Calculated properties

Crystal	Space group	Case	Functional	Remark	Result	experiment
Al2AsP	P-4m2, No. 115	+3% biaxial strain in the (001) plane	PET-MAD-S 1.6 (machine-learned potential)	-	volume 22 Å³ per atom	-
omeiite (As2Os)	Pnnm, No. 58	-	LDA	-	hole mass (harmonic mean over directions) 1.144 m_e	-
BiRbS2	R-3m, No. 166	-	PBEsol	-	volume 28 Å³ per atom	-
delta′-NNb	-	-1% biaxial strain in the (0001) plane	r2SCAN	-	resistivity from phonons at 300 K (in the basal plane) 19.31 μΩ cm; resistivity from phonons at 300 K (along c) 15.55 μΩ cm; electron-phonon coupling constant λ 0.172; electrons' mean free path at 300 K 16.52 nm	unstrained NNb (cubic, Fm-3m): resistivity 58 μΩ cm; unstrained NNb (fcc, Fm-3m): resistivity 78 μΩ cm; unstrained NNb (phase not stated): electron–phonon coupling constant 0.95 (femtosecond pump-probe reflectivity)
CaSr3Te4	Pm-3m, No. 221	-	PET-OMAD-S (machine-learned potential)	-	transverse speed of sound in a polycrystal 2.111 km/s; elastic Debye temperature 213.4 K	-
Al2As2InSb	I-4m2, No. 119	-	PBEsol	-	elastic constant C13 45.62 GPa; elastic constant C33 87.25 GPa; elastic constant C44 40.24 GPa; Poisson's ratio (Hill average) 0.278; Vickers hardness (empirical estimate) 4.701 GPa; longitudinal speed of sound in a polycrystal 4.708 km/s	-
SeZn	Fm-3m, No. 225	-	r2SCAN	-	formation energy -0.5 eV per atom	SeZn (F-43m): formation enthalpy -39.9 kcal/mol, or -0.865 eV/atom
hcp Zn	P6_3/mmc, No. 194	+3.6% uniaxial strain along [11-20], other dimensions held	rev-vdW-DF2	doubtful	energy relative to the unstrained cell 9.282 meV/atom	-
CaCN2	R-3m	+1.6% biaxial strain in the (0001) plane	HSE06@PBE	-	computed band gap 4.7 eV	-
CNb2	P-3m1, No. 164	-	r2SCAN	-	resistivity times mean free path, ρλ (along c) 22.98 10⁻¹⁶ Ω m²	-
Sc2SeN	P4/mmm	-	PBEsol	doubtful	density of states within about 0.4 eV of the Fermi level 0.299 states/eV per atom	-
TeZn	F-43m, No. 216	+1% uniaxial strain along [111]	PBE	-	energy relative to the unstrained cell 0.535 meV/atom; uniaxial stress, positive in tension 0.736 GPa	-
wurtzite OZn	P6_3mc, No. 186	+2% biaxial strain in the (0001) plane, other dimensions held	PBE	-	hole mass (harmonic mean over directions) 0.370 m_e; energy relative to the unstrained cell 8.682 meV/atom; mean in-plane stress, positive in tension 5.435 GPa	unstrained OZn (wurtzite, P63mc): hole mass 0.59 m_e
wurtzite AlN	P6_3mc, No. 186	-	r2SCAN	-	mean electron effective mass 0.31 electron masses	-
rock-salt BaS	Fm-3m	-1% biaxial strain in the (001) plane	r2SCAN	-	density 4.318 g/cm³; mean distance to the nearest neighbour 3.179 Å; shortest distance from Ba to its first shell of neighbours 3.179 Å; longest distance from Ba to its first shell of neighbours 3.222 Å; strain normal to the (001) plane 0.361 %	unstrained BaS (cubic, Fm-3m): density 4.3 g/cm³ (293 K)
cubic BaCl2	-	at 6 GPa	PBEsol+D3	-	hole mass (harmonic mean over directions) 0.920 m_e	-
tetragonal PbTiO3	P4mm	-	PW91+SOC	doubtful: it relaxed to a cell whose proportions differ from the given one's by over 8%	computed band gap 1.9 eV	-
hawleyite (CdS)	-	+1.2% biaxial strain in the (001) plane	PBEsol	-	volume 25 Å³ per atom	unstrained CdS (F-43m): volume 24.81 Å³/atom (diffraction)
CsCl-type AgSc	-	at 2.5 GPa	PET-MAD-S 1.6 (machine-learned potential)	-	volume 19 Å³ per atom	AgSc (Pm-3m) at ambient pressure: volume 19.86 Å³/atom (diffraction)
cassiterite (O2Sn)	-	-3% biaxial strain in the (001) plane	HSE06+D3(BJ)	-	computed band gap 3.1 eV	unstrained O2Sn (P42/mnm): band gap 3.5 eV (approximate)
tetragonal C2La	I4/mmm, No. 139	at 12 GPa	PBEsol	-	lattice constant a 3.746 Å; lattice constant c 6.388 Å; density 6.036 g/cm³; mean distance to the nearest neighbour 1.709 Å; shortest distance from C to its first shell of neighbours 1.290 Å; longest distance from C to its first shell of neighbours 1.290 Å	C2La (body-centred tetragonal, I4/mmm) at ambient pressure: a = 3.94, c = 6.572 Å; C2La (tetragonal, I4/mmm) at ambient pressure: density 5.29 g/cm³ (298 K)
C2V	P6/mmm, No. 191	on the lattice of VB2	PBEsol	-	density of states within about 0.2 eV of the Fermi level 0.666 states/eV per atom; mean Fermi velocity 5.537 10⁵ m/s; largest spin moment on one atom 0.000 μB	-
zinc blende BeTe	-	-0.8% biaxial strain in the (001) plane	PBEsol	-	longitudinal speed of sound in a polycrystal 4.790 km/s; transverse speed of sound in a polycrystal 2.837 km/s; elastic Debye temperature 334.7 K	-
AlB2-type NbB2	P6/mmm	-	PBE	-	volume 9 Å³ per atom	-
Pt3Cu	P-6m2	-	PBEsol	-	density of states within about 0.2 eV of the Fermi level 1.102 states/eV per atom; mean Fermi velocity 4.344 10⁵ m/s; Drude plasma energy (mean over directions) 7.415 eV; Drude plasma energy (in the basal plane) 8.138 eV; Drude plasma energy (along c) 5.701 eV; resistivity times mean free path, ρλ (mean over directions) 5.507 10⁻¹⁶ Ω m²	-
Mg2Si	Fm-3m, No. 225	+2.4% uniaxial strain along [111]	PBEsol	without LO-TO splitting	highest zone-center phonon frequency 284 cm⁻¹	unstrained Mg2Si (Fm-3m): highest zone-centre phonon 267 cm⁻¹ (at 300 K)
InSc2N3	I-4m2	-	mBJ	-	computed band gap 3.0 eV	-
c-AsB	-	-	PBE+D3(BJ)	-	hole mass (harmonic mean over directions) 0.236 m_e	-
auricupride (AuCu3)	-	at 8 GPa	vdW-DF2	doubtful	mean Fermi velocity 9.124 10⁵ m/s	-
BiCoZr	F-43m, No. 216	-	PBEsol	-	volume 19 Å³ per atom	-
CdSe2Zn	P-4m2, No. 115	-3% uniaxial strain along [001]	PBEsol	doubtful	uniaxial stress, positive in tension -0.960 GPa	-
AgAlTi2	I4/mmm, No. 139	-	PBEsol	-	formation energy -0.2 eV per atom	-